InLi$_5$Se$_4$ (Pmmn)
functional: DD-r²SCANH with spin-orbit coupling
calculated bandgap energy: 3.95 eV

ZnSe
functional: HSE06
calculated bandgap energy: 2.48 eV
experiment: band gap 2.67 eV (cubic, 300 K)

MgK$_2$GeTe$_4$ (I-42m)
functional: HSE06
calculated bandgap energy: 1.34 eV

fergusonite NbSmO$_4$
functional: HSE06
remark: 4f levels left out
calculated bandgap energy: 5.25 eV
experiment: band gap 4.95 eV (monoclinic fergusonite, powder, UV-vis diffuse reflectance)

MnTa₄C₂S₄ (P2/m)
functional: HSE06
calculated bandgap energy: 0.00 eV

ScIn(PO4)2 (C2/m)
functional: HSE06
calculated bandgap energy: 5.60 eV

SrBeAsO$_4$F (Cc)
functional: HSE06
calculated bandgap energy: 6.48 eV

Fe$_2$ThSi$_2$ (I4/mmm)
functional: r2SCAN
calculated bandgap energy: 0.00 eV

Si2BAs (I-42d)
functional: DD-RSH-CAM with spin-orbit coupling
calculated bandgap energy: 0.55 eV

InN (F-43m), start: HSE06
functional: GW (G0W0@HSE06)
calculated bandgap energy: 0.67 eV
experiment: band gap 0.61 eV (zincblende, direct)

zinc-blende InSb (F-43m)
functional: r2SCAN
calculated bandgap energy: 0.00 eV
experiment: band gap 0.17 eV (ZnS type, 298 K)

AuBiO$_2$ (P2$_1$/m)
functional: HSE06
calculated bandgap energy: 2.02 eV

Nd2Rh4In3 (C2/m)
functional: r2SCAN
remark: 4f levels left out
calculated bandgap energy: 0.00 eV

Rb2S2 (P-62m)
functional: evGW0
calculated bandgap energy: 4.44 eV

ZrHf$_5$C$_4$ (C2/m)
functional: r2SCAN
calculated bandgap energy: 0.00 eV

Cd$_3$MgS$_4$ (Pmn2$_1$)
functional: G0W0 with spin-orbit coupling
calculated bandgap energy: 3.17 eV

ZrSbSe (C2/m)
functional: HSE06 with spin-orbit coupling
calculated bandgap energy: 0.00 eV

ZnIn2Te4 (I-4)
functional: HSE06
calculated bandgap energy: 1.69 eV
experiment: band gap 1.4 eV (roughly, a direct gap, at an unstated temperature, by optical absorption)

InSbSe (Pbam)
functional: r2SCAN
calculated bandgap energy: 1.04 eV

Zn$_4$CdSe$_4$S (I-4)
functional: G0W0 with spin-orbit coupling
calculated bandgap energy: 2.54 eV

TeSe$_4$ (Cc)
functional: HSE06
calculated bandgap energy: 1.26 eV
experiment: Te0.2Se0.8 (alloy, P3121): band gap 1.53 eV (film, transmittance and reflectance)

PbCd16Zn15Se32 (I-4m2)
functional: HSEsol
calculated bandgap energy: 1.31 eV

CdPo (F-43m)
functional: HSE06
calculated bandgap energy: 0.14 eV

TiSi$_2$O$_6$ (C2/c)
functional: HSE06
calculated bandgap energy: 5.22 eV

Sn$_{15}$SiH$_{64}$ (P1)
functional: HSE06
calculated bandgap energy: 6.16 eV

Zn$_2$Mg$_6$Sr (P4/mmm)
functional: r²SCAN+rVV10
calculated bandgap energy: 0.00 eV

Sr$_2$GeS$_4$ (P2$_1$/m)
functional: r2SCAN
calculated bandgap energy: 2.82 eV

Rh$_2$Zr$_4$N (Fd-3m), spin-restricted
functional: r2SCAN
calculated bandgap energy: 0.00 eV

InSiSe$_3$ (P-31m)
functional: G0W0 with spin-orbit coupling
calculated bandgap energy: 1.68 eV

VTe4 (P4/mcc)
functional: HSE06
calculated bandgap energy: 0.25 eV

Zr$_{18}$N (P-3m1), spin-restricted
functional: r2SCAN
calculated bandgap energy: 0.00 eV

BiMg$_2$O$_6$As (Cmcm)
functional: DD-r²SCANH with spin-orbit coupling
calculated bandgap energy: 5.77 eV